DFT results

When Rb5AgAs2 (space group R-3m) is calculated with hybrid DFT (HSE06), the calculated minimum direct energy gap is 1.314 eV and the hole conductivity effective mass (directional harmonic mean) is 1.219 m_e.
We ran hybrid DFT (HSE06) on Ca2LaSbO6 (space group P21/c) and found that its calculated minimum direct energy gap is 5.733 eV.
When monoclinic LiTlO (space group C2/m, No. 12) is calculated with M06-SX, the calculated minimum direct energy gap is 1.078 eV.
We ran r²SCAN+rVV10 on trigonal Ti3S5Se (space group P3m1, No. 156) (remark: doubtful: the gap is so narrow that the bands may be crossed or inverted) and found that its calculated minimum direct energy gap is 0.841 eV.
We ran hybrid DFT (HSE06) on Sr10N4SeS3 (space group P1) (-1% biaxial strain in the (010) plane) and found that its calculated minimum direct energy gap is 1.760 eV, its hole conductivity effective mass (directional harmonic mean) is 1.879 m_e, its energy relative to the unstrained structure is 1.734 meV per atom and its average in-plane stress (tensile positive) is -1.108 GPa.
When rhombohedral Ga2AlB2N5 (space group R3m, No. 160) (pressure: 6 GPa) is calculated with vdW-DF3-opt2, the calculated minimum direct energy gap is 3.403 eV.
When triclinic C3H5N9 (space group P-1, No. 2) is calculated with evGW0@r²SCAN, the calculated minimum direct energy gap is 6.977 eV.
When hexagonal TlIrS2 (space group P63/mmc, No. 194) (with the lattice vectors of CsIrS2) is calculated with DFT (r2SCAN) (remark: doubtful: the gap is so narrow that the bands may be crossed or inverted), the calculated minimum direct energy gap is 1.052 eV.
When FeSi2 (space group Cmce) (at 6 GPa) is calculated with M08-SO, the calculated minimum direct energy gap is 4.067 eV. In experiments on FeSi2 (β, Cmce) at ambient pressure, the smallest direct gap is 0.87 eV (298 K, optical measurements).
When triclinic Cd2Mg4Se3S3 (space group P1, No. 1) is calculated with M06-SX, the calculated minimum direct energy gap is 3.230 eV.
When trigonal LiTlTiF6 (space group P312, No. 149) (under biaxial strain of +3% in the (0001) plane) is calculated with BLYP, the calculated minimum direct energy gap is 3.791 eV.
We ran r²SCAN+D3(BJ) on LuOBr (space group Pmmn) (on the lattice of ScOBr) and found that its calculated minimum direct energy gap is 4.707 eV.
When monoclinic KH2PO3Se (space group Cm, No. 8) is calculated with mBJ, the calculated minimum direct energy gap is 5.979 eV.
When Cs4Pb4I3Cl9 (space group Pm) (+3% biaxial strain in the (100) plane) is calculated with mBEEF, the calculated minimum direct energy gap is 3.123 eV.
We ran DFT (PBEsol) on cubic NaCaPbNbO6 (space group F-43m, No. 216) (with the lattice vectors of NaSrPbNbO6) and found that its calculated minimum direct energy gap is 1.797 eV.
We ran r²SCAN+rVV10 on GaB2N2As (space group Fmm2) and found that its calculated minimum direct energy gap is 1.457 eV.
When monoclinic BiTaO4 (space group P2/c, No. 13) (with the lattice vectors of InTaO4) is calculated with HSEsol, the calculated minimum direct energy gap is 3.463 eV. Experiment gives unstrained BiTaO4 (P-1) a band gap of 2.77 eV (powder, UV-visible diffuse reflectance).
We ran DD-r²SCANH+SOC on monoclinic C6H6Se4 (space group P21, No. 4) (pressure: 1 GPa) and found that its calculated minimum direct energy gap is 2.114 eV.
When cubic ScSn2TaO6 (space group Fm-3m, No. 225) is calculated with DFT (PBEsol), the calculated minimum direct energy gap is 1.775 eV.
When rhombohedral ordered AlP0.8Sb0.2 (space group R3m, No. 160) (uniaxial strain ∥ [0001]: +1.5%) is calculated with hybrid DFT (HSE06), the calculated minimum direct energy gap is 1.481 eV, the energy relative to the unstrained structure is 2.203 meV per atom and the uniaxial normal stress (compression negative) is 2.214 GPa.
When ZnO (space group P3m1) (+1.2% uniaxial strain along [11-20]) is calculated with LDA (VWN), the calculated minimum direct energy gap is 0.649 eV. When unstrained ZnO (hexagonal, P63mc) is measured, the band gap is 3.3 eV.
When monoclinic BaLaAlS4 (space group P21/m, No. 11) is calculated with hybrid DFT (HSE06), the calculated minimum direct energy gap is 2.963 eV.
When orthorhombic Zn2PtO4 (space group Cmmm, No. 65) is calculated with hybrid DFT (HSE06), the calculated minimum direct energy gap is 2.909 eV.
We ran DD-RSH-CAM on tetragonal Tl2CdGeO4 (space group I-4, No. 82) and found that its calculated minimum direct energy gap is 3.503 eV.
When orthorhombic BaPbTi2O6 (space group Pmm2, No. 25) is calculated with evGW0@r²SCAN, the calculated minimum direct energy gap is 4.524 eV.
We ran B3LYP on Hg6Zn4Se2TeS7 (space group Pm) (remark: doubtful) and found that its calculated minimum direct energy gap is 0.447 eV.
We ran HISS on monoclinic ordered Hf0.6Ti0.4SSe (space group Cm, No. 8) (under biaxial strain of -1% in the (010) plane) and found that its calculated minimum direct energy gap is 1.038 eV.
We ran PBE0 on rhombohedral ordered Hg0.2Zn0.8S0.4Te0.6 (space group R3m, No. 160) and found that its calculated minimum direct energy gap is 0.932 eV.
When rhombohedral ordered Cd0.375Zn0.625Se0.5Te0.5 (space group R3m, No. 160) is calculated with hybrid DFT (HSE06), the calculated minimum direct energy gap is 0.934 eV.
When triclinic ordered CsAl0.5Ga0.5C2O6 (space group P-1, No. 2) (uniaxial strain ∥ [100]: -1%) is calculated with hybrid DFT (HSE06), the calculated minimum direct energy gap is 6.200 eV and the median optical transition energy is 14.82 eV.
When TiSnO4 (space group I-4m2) is calculated with PBEsol+SOC, the calculated minimum direct energy gap is 2.679 eV.
When orthorhombic ordered Ba2.5Sr0.5Ti2O7 (space group Amm2, No. 38) (uniaxial strain ∥ [001]: +0.5%) is calculated with hybrid DFT (HSE06), the calculated minimum direct energy gap is 3.376 eV.